{"compound": "L12 AuCu3", "space_group": "Pm-3m", "method": "DFT-PBEsol", "remark": "doubtful", "mean magnitude of the group velocity on the Fermi surface [10⁵ m/s]": 8.677}
{"compound": "Cd3ZnTe2Se2", "space_group": "Amm2", "system": "-2.4% [001] uniaxial strain", "method": "DFT-PBEsol", "electron band mass [m0]": 0.05}
{"compound": "MnFe3Co4", "space_group": "Cm", "system": "(001) in-plane biaxial strain of +2.4%, no out-of-plane cell relaxation", "method": "DFT-PBEsol", "near-EF spin polarization [%]": -36.88, "largest local spin magnetic moment μ_spin [μ_B]": 2.787, "direction-averaged in-plane stress σip (positive for tension) [GPa]": 10.18}
{"compound": "Ti2TaNbCo8", "space_group": "R3m", "system": "+1.5% uniaxial strain along [11-20]", "method": "DFT-PBEsol", "electronic density of states near the Fermi level (within about 0.4 eV) [states/eV per atom]": 1.414, "E_strained − E_unstrained [meV atom⁻¹]": 2.723, "σ (uniaxial, tension positive) [GPa]": 4.981}
{"compound": "Na3SbS4", "space_group": "I-43m", "system": "+2% uniaxial strain along [111], other dimensions held", "method": "HSE06@PBE", "theoretical electronic band gap [eV]": 2.97}
{"compound": "Rb2VPAs", "space_group": "Immm", "method": "DFT-PBEsol", "net magnetic moment μ [Bohr magnetons per atom]": 0.41}
{"compound": "NbP (niobium monophosphide)", "space_group": "I4_1md", "system": "(110) biaxial strain, ε = -3%", "method": "RPBE", "E_strained − E_unstrained [meV atom⁻¹]": 40.67, "direction-averaged in-plane stress σip (positive for tension) [GPa]": -14.21}
{"compound": "HgZnSe2", "space_group": "R3m", "method": "DFT-PBE", "volume [Å³/atom]": 27.3}
{"compound": "MgHfTa2O8", "space_group": "P2", "system": "lattice fixed to that of MgTiTa2O8", "method": "DFT-PBEsol", "Debye temperature from elastic constants [K]": 443.6}
{"compound": "tetragonal calcium titanium trioxide", "system": "-1% [110] uniaxial strain", "method": "rigid-ion Morse (force field)", "volume [Å³/atom]": 11.2, "measured": "unstrained CaTiO3 (I4/mcm): volume 11.76 Å³/atom (298 K, diffraction)"}
{"compound": "PtAgCu2", "space_group": "P2/m", "method": "DFT-PBEsol", "theoretical electronic band gap [eV]": 0.00}
{"compound": "YCuS2O8", "space_group": "Amm2", "method": "DFT (LDA)", "theoretical minimum direct energy gap [eV]": 2.605}
{"compound": "Cd3SeTe2", "space_group": "P3m1", "system": "-0.5% [1-100] uniaxial strain", "method": "DFT-PBE", "E_strained − E_unstrained [meV atom⁻¹]": 0.136, "σ (uniaxial, tension positive) [GPa]": -0.191}
{"compound": "B20 manganese silicide", "space_group": "P2_13", "system": "+2.4% [110] uniaxial strain", "method": "MACE-MPA-0 (machine-learned potential)", "E_strained − E_unstrained [meV atom⁻¹]": 5.910, "σ (uniaxial, tension positive) [GPa]": 6.662}
{"compound": "Ba2YCu3O8", "space_group": "P4/mmm", "system": "(100) biaxial strain, ε = +0.75%", "method": "DFT-r2SCAN", "c [Å]": 11.52, "density ρ [g/cm3]": 6.511, "nearest-neighbor distance averaged over all atoms [Å]": 2.106, "shortest Cu nearest-neighbour distance [Å]": 1.930, "longest center-to-vertex distance in the Cu coordination polyhedron [Å]": 2.013, "lattice strain perpendicular to the (100) planes [%]": -0.696}
{"compound": "Pt3Al", "space_group": "Pm-3m", "method": "DFT-PBE", "formation energy from the elements [eV/atom]": -0.67, "measured": "Pt3Al (P4/mbm): formation enthalpy -280 kJ/mol, or -0.7255 eV/atom (quoted from the de Boer 1988 and Pretorius 1991 compilations)"}
{"compound": "wurtzite magnesium telluride", "system": "(10-10) in-plane biaxial strain of +4.5%, no out-of-plane cell relaxation", "method": "GW (G0W0 from PBE)", "theoretical minimum direct energy gap [eV]": 3.139, "measured": "unstrained MgTe (β, wurtzite, P63mc): band gap 3.49 eV (direct)"}
{"compound": "tetragonal LaOBiS2", "method": "PBE+D3(BJ)", "a-axis length [Å]": 4.019, "c [Å]": 13.90, "density ρ [g/cm3]": 6.330, "nearest-neighbor distance averaged over all atoms [Å]": 2.519, "measured": "a = 4.065, c = 13.861 Å (tetragonal layered, CeOBiS2 type, 300 K, synchrotron powder XRD)"}
{"compound": "Gd3TiCo", "space_group": "C2/m", "method": "PBE+U", "net magnetic moment μ [Bohr magnetons per atom]": 4.49}
{"compound": "Ba3O2Se", "space_group": "P-3m1", "method": "LDA (VWN)", "direction-averaged hole mass mh (harmonic mean) [m0]": 0.756}
{"compound": "In2GaAlO6", "space_group": "R3", "system": "(10-10) biaxial strain, ε = +4.5%", "method": "DFT-r2SCAN", "E_strained − E_unstrained [meV atom⁻¹]": 41.02, "direction-averaged in-plane stress σip (positive for tension) [GPa]": 12.60}
{"compound": "InS (indium(II) sulfide)", "system": "2D slab", "method": "PBE+D2", "IP [eV]": 6.36}
{"compound": "La5Bi3", "space_group": "P63/mcm", "method": "revPBE", "formation energy from the elements [eV/atom]": -0.82}
{"compound": "FeZn13", "space_group": "C2/m", "system": "-2% biaxial strain in the (001) plane", "method": "DFT-PBE", "longest center-to-vertex distance in the Zn coordination polyhedron [Å]": 3.250, "lattice strain perpendicular to the (001) planes [%]": 1.839}
{"compound": "Co9Pt2Pd", "space_group": "P4/mmm", "method": "EAM (force field)", "remark": "without LO-TO splitting", "highest phonon wavenumber at q = 0 (without LO–TO splitting) [cm⁻¹]": 278}
{"compound": "SnSSe", "system": "2D slab", "method": "HSEsol", "IP [eV]": 6.71}
{"compound": "Al4As3Sb", "space_group": "Cm", "system": "(010) biaxial strain, ε = +3%", "method": "MS2", "theoretical electronic band gap [eV]": 1.10}
{"compound": "NbSSe", "space_group": "P-6m2", "method": "r2SCAN+rVV10", "remark": "doubtful: it includes the strain energy of another functional's geometry", "formation energy from the elements [eV/atom]": -1.11}
{"compound": "In2GaAlSb4", "space_group": "Pm", "method": "DFT-PBEsol", "bulk modulus [GPa]": 46}
{"compound": "CdSn2O3", "space_group": "P4/nmm", "method": "DFT (LDA)", "formation energy from the elements [eV/atom]": -1.28}
{"compound": "Ti4NbN5", "space_group": "I4/mmm", "system": "lattice fixed to that of Hf4NbN5", "method": "DFT (LDA)", "remark": "doubtful", "electronic density of states near the Fermi level (within about 0.2 eV) [states/eV per atom]": 0.528}
{"compound": "Sn2GeSi3N8", "space_group": "Pm", "system": "(001) biaxial strain, ε = -2%", "method": "PBE0@PBE", "theoretical electronic band gap [eV]": 3.94}